When V2STe2 [P-6m2] (+5.4% shear strain between [1-100] and [11-20]) is calculated with r²SCAN+rVV10, the near-E_F spin polarization is 60.02 % and the largest on-site spin moment is 1.968 Bohr magnetons.

When Ga2AlPAs2 [P3m1] is calculated with PET-MAD-S 1.6 (machine-learned potential), the E_f is -0.5 eV per atom.

When NaGdSSe [R3m] (+3% biaxial strain in the (0001) plane) is calculated with GGA-PBEsol, the strain component in the direction normal to (0001) is -2.480 %.

When ordered MoSe1.5Te0.5 [P-3m1] is calculated with PBE+D3(BJ), the Voigt–Reuss–Hill shear modulus is 40.47 GPa, the E_VRH is 97.01 GPa, the elastic stiffness c11 is 172.3 GPa, the elastic stiffness c12 is 37.37 GPa and the elastic stiffness c13 is 13.99 GPa.

We ran GGA-PBE on InAl3P2As2 [Pm] (+2.4% biaxial strain in the (001) plane) and found that its lowest zone-center optical phonon frequency (negative if imaginary) is 56.62 1/cm.

When Pd3CoGe2Si2 [Pm] is calculated with GGA-PBE, the E_f is -0.4 eV per atom.

We ran GGA-PBEsol on K2NiF4-type calcium orthogermanate (at 15 GPa) and found that its average volume per atom is 11 A^3/atom. In experiments on Ca2GeO4 (Pnma) at ambient pressure, the volume is 14.46 Å³/atom (295 K, diffraction).

We ran PET-OMat-S (machine-learned potential) on NbZr2N3 [P-3m1] and found that its average volume per atom is 12 A^3/atom.

When Zn3HgCd2Te6 [P3m1] (P3m1 order with 30% unlike pairs) is calculated with HSE06@PBE, the calculated E_g is 1.2 eV.

When NaCl-type sodium bromide (-3.6% biaxial strain in the (001) plane) is calculated with AM05, the static ε_r is 7. In experiments on unstrained NaBr (Fm-3m), the static permittivity is 6.4 (table mostly at 300 K).

We ran GGA-PBEsol on W2GaCuO8 [P2] (+1.5% biaxial strain in the (100) plane) and found that its calculated E_g is 0.5 eV.

When silicon carbide [P63/mmc] is calculated with non-SCC DFTB (tight binding), the average volume per atom is 12 A^3/atom. In experiments on SiC (R3m), the volume is 10.36 Å³/atom (diffraction).

When SnV3Nb3Ge [Pmm2] (-2.4% uniaxial strain along [010]) is calculated with GGA-PBE, the DOS near E_F (about ±0.2 eV) is 1.315 states/eV per atom, the strain-induced change in total energy is 5.148 meV/atom and the uniaxial tensile stress (negative in compression) is -4.538 GPa.

When AlSc2N3 [I4/mmm] (+1% uniaxial strain along [110]) is calculated with SevenNet-0+D3(BJ) (machine-learned potential), the lowest zone-center optical phonon frequency (negative if imaginary) is -132.5 1/cm.

We ran EAM (force field) on Co2Fe [C2/m] and found that its average volume per atom is 11 A^3/atom.

We ran PET-MAD-S 1.6 (machine-learned potential) on a sheet of MoSeTe (+0.5% biaxial strain in its plane) and found that its lowest zone-center optical phonon frequency (negative if imaginary) is 128.1 1/cm.

When cubic lutetium dihydride is calculated with GGA-PBE, the DOS near E_F (about ±0.2 eV) is 0.193 states/eV per atom and the average Fermi velocity is 7.245 10⁵ m/s.

We ran GGA-PBE on Sr2ZrSnO6 [P4/mcc] and found that its volumetric mass density is 5.713 g/cm^3, its average nearest-neighbor distance is 2.197 Å, its a is 5.776 Å and its unit-cell edge length c is 8.384 Å.

We ran PET-OMat-S (machine-learned potential) on ordered Cs0.75Rb0.25Cl [P4/mmm] and found that its average volume per atom is 36 A^3/atom.

We ran GGA-PBEsol on C14 Mn2Ti (-3% uniaxial strain along [1-100]) and found that its DOS near E_F (about ±0.4 eV) is 1.260 states/eV per atom, its strain-induced change in total energy is 5.812 meV/atom and its uniaxial tensile stress (negative in compression) is -5.245 GPa.

When TiSnO2Se [Pmm2] is calculated with optB88-vdW (remark: doubtful: it relaxed to a cell whose proportions differ from the given one's by over 8%), the E_f is -1.9 eV per atom.

We ran PET-OMAD-S (machine-learned potential) on Pb2TeS [P4/mmm] (remark: without LO-TO splitting) and found that its highest optical phonon frequency at Γ is 97 1/cm.

We ran GGA-PBEsol on argutite (germanium dioxide) (-3.6% uniaxial strain along [001], other dimensions held) and found that its average nearest-neighbor distance is 1.850 Å, its minimum distance from O to its nearest neighbors is 1.850 Å and its d_max from O to its first coordination shell is 1.911 Å.

When tetragonal magnesium orthotitanate (-4.5% biaxial strain in the (001) plane) is calculated with LDA, the strain-induced change in total energy is 30.15 meV/atom and the avg. in-plane stress (+ = tension) is -10.75 GPa.

We ran HSE on a free-standing 2D crystal of CrRuCl6 (remark: doubtful) and found that its largest on-site spin moment is 2.757 Bohr magnetons.

We ran GGA-PBE on Co3Ni2Si10 [Immm] (+1.2% uniaxial strain along [100]) and found that its DOS near E_F (about ±0.4 eV) is 0.224 states/eV per atom, its strain-induced change in total energy is 1.251 meV/atom and its uniaxial tensile stress (negative in compression) is 2.557 GPa.

We ran LDA on Mo3WS6Se2 [Cm] and found that its hole effective mass (harmonic mean over directions) is 0.750 m_e.

We ran GGA-PBE on Ge3Si5 [P3m1] and found that its a is 3.926 Å, its unit-cell edge length c is 12.98 Å, its volumetric mass density is 3.435 g/cm^3 and its average nearest-neighbor distance is 2.405 Å.

When zirconium nitride [P63/mmc] (+3% biaxial strain in the (0001) plane) is calculated with revPBE, the DOS near E_F (about ±0.2 eV) is 0.248 states/eV per atom.

We ran LDA (VWN) on SnGe [I-4m2] and found that its DOS near E_F (about ±0.2 eV) is 0.434 states/eV per atom and its average Fermi velocity is 12.44 10⁵ m/s.

We ran GGA-PBE on AlGa2Sb3 [I-4m2] and found that its calculated smallest valence-to-conduction band gap at the same k-point is 0.414 eV.

When Pb3C2Ge [I-4m2] is calculated with PET-OMAD-S (machine-learned potential), the E_f is 1.2 eV per atom.